Formula	Symmetry	Case	Functional	Remark	Result	observed
rhombohedral titanium carbide (Ti3C2)	R3m	-	DFT-PBE	-	lattice constant a 3.092 Å; lattice constant c 22.05 Å; density 4.572 g/cm³; mean distance to the nearest neighbour 2.096 Å; shortest distance from Ti to its first shell of neighbours 2.059 Å; longest distance from Ti to its first shell of neighbours 2.216 Å	-
α-titanium	-	+1.6% isotropic strain within the (0001) plane	DFT-PBE	-	density of states within about 0.2 eV of the Fermi level 1.109 states/eV per atom; mean Fermi velocity 2.676 10⁵ m/s; energy relative to the unstrained cell 5.274 meV/atom; mean in-plane stress, positive in tension 2.940 GPa	-
trigonal tin silicide (SnSi2)	P3m1	-	CHGNet 0.3.0 (machine-learned potential)	-	bulk modulus 65 GPa	-
orthorhombic Al3PAs2	Imm2	+2% uniaxial deformation along [010], cell otherwise fixed	DFT (LDA)	-	hole mass (harmonic mean over directions) 0.266 m_e; energy relative to the unstrained cell 3.849 meV/atom; uniaxial stress, positive in tension 2.821 GPa	-
rhombohedral barium mercury oxide (BaHgO2)	R-3m	+2.4% uniaxial deformation along [1-100]	DFT (LDA)	doubtful	hole mass (harmonic mean over directions) 1.162 m_e	-
trigonal Ge4SnC3	P3m1	+1% isotropic strain within the (0001) plane	DFT-PBE	-	volume 16 Å³/atom	-
AlB2-type zirconium boride	-	-	DFT-PBE	-	density 6.071 g/cm³; mean distance to the nearest neighbour 2.070 Å; lattice constant a 3.171 Å; lattice constant c 3.545 Å; mean distance from the Zr site to its 12 nearest neighbours 2.548 Å	density = 6.17 g/cm³ (ceramic, hot-pressed), a = 3.17, c = 3.532 Å (polycrystal, X-ray diffraction)
ZrTiO4	P-4m2	-	DFT-HSE06	-	computed smallest direct gap 4.016 eV	ZrTiO4 (alloy, Pbcn): band gap = 3.65 eV (diffuse reflectance at room temperature)